First-principles data

- Ga5AlAs6 in Cm, -1% biaxial strain in the (001) plane: CHGNet 0.3.0 (machine-learned potential) average volume per atom 23.7 A^3/atom
- zinc-blende ZnSe in F-43m, -3% biaxial strain in the (001) plane: DFT (LDA) strain energy 11.24 meV atom⁻¹, mean biaxial stress (tension positive) -2.836 GPa
- Zr₄C₃N in R3̄m, (0001) plane strained biaxially by -1.5%: DFT (PBEsol) lattice strain perpendicular to the (0001) planes 0.856 %
- ZrS3 in P21/m, +1% biaxial strain in the (001) plane: GFN1-xTB (tight binding) (remark: doubtful: it relaxed to a cell whose proportions differ from the given one's by over 8%; without LO-TO splitting) highest phonon wavenumber at q = 0 (without LO–TO splitting) 487 cm-1 [experimental value: unstrained ZrS3 (P21/m): highest zone-centre phonon = 529 cm⁻¹ (298 K, Ag mode, Raman)]
- TaMnFe₄ intermetallic in P6₃mc: rSCAN magnetization M 1.89 μB per atom
- ordered Sn₀.₂₅Si₀.₇₅O₂ in C2: DFT (LDA) calculated lowest direct bandgap 3.291 eV
- strontium zirconium selenide (SrZrSe₃) in P6₃/mmc: DFT (PBEsol) average volume per atom 26.2 A^3/atom
- rutile TaO2 in P42/mnm, +0.5% biaxial strain in the (001) plane: DFT (r2SCAN) average volume per atom 11.8 A^3/atom [experimental value: unstrained TaO2 (I41/a): volume = 11.31 Å³/atom (diffraction)]
- Cd2FeNi3O8 in R-3m: PBE+U magnetization M 0.57 μB per atom
- In₂TeN in R3̄m: DFT (r2SCAN) enthalpy of formation 0.20 eV/atom
- BiSbSe₃ in R3m: r2SCAN+D3(BJ) CBM effective mass 0.14 mₑ
- γ-Nb₄N₃ in I4/mmm, (001) plane strained biaxially by -0.8%: DFT (LDA) lattice strain perpendicular to the (001) planes 0.347 %
- Rh2O3(II)-type gallium(III) oxide, (001) plane strained biaxially by +2.4%: DFT (PBE) calculated lowest direct bandgap 2.085 eV [experimental value: unstrained Ga2O3 (β, C2/m): smallest direct gap = 4.9 eV (ARPES)]
- Au₄C₂N₃F₃ in P6̄2m: PET-MAD-S 1.6 (machine-learned potential) (remark: doubtful: it includes the strain energy of another functional's geometry) enthalpy of formation 0.45 eV/atom
- ordered Ga₁.₅Al₀.₅O₃ in R3, under uniaxial strain of +1.5% in the [0001] direction: DFT (PBEsol) average volume per atom 9.5 A^3/atom
- Mg₂ZnSe₂Te in Immm: DFT (PBEsol) enthalpy of formation -0.81 eV/atom
- Ta3NbC4 in Pmmm: DFT (PBE) calculated E_g 0.00 eV
- ordered Cd₀.₅Zn₀.₅Se in P3m1: DFT (PBE) (remark: doubtful) ε(0) 11.7
- TiMoRu₃Ir₃ intermetallic in P4mm: DFT (PBEsol) enthalpy of formation -0.33 eV/atom
- moissanite-6H (silicon carbide): revPBE average volume per atom 10.7 A^3/atom [experimental value: volume = 10.36 Å³/atom (6-layer polytype, diffraction)]
- TaSi (tantalum silicide) in Cmmm: DFT (PBE) electronic density of states near the Fermi level (within about 0.2 eV) 0.417 states/eV per atom, Fermi-surface average of v_F 8.190 10⁵ m/s
- ordered In₀.₅Al₀.₅N in R3̄m: GW (G0W0 from PBE) calculated lowest direct bandgap 3.283 eV [experimental value: In0.5Al0.5N (alloy, wurtzite, P63mc): optical gap = 2.56 eV (film, sputtered on sapphire, degenerate n-type 10^20-10^21 cm-3, Burstein-Moss shifted)]
- ordered Sc₀.₇₅In₀.₂₅N in C2/m, (001) plane strained biaxially by -0.5%: DFT (LDA) directionally averaged hole effective mass (harmonic mean) 0.564 mₑ
- SnS2 in Fd-3m: HSEsol calculated lowest direct bandgap 2.028 eV [experimental value: SnS2 (P-3m1): smallest direct gap = 2.88 eV (optical measurement)]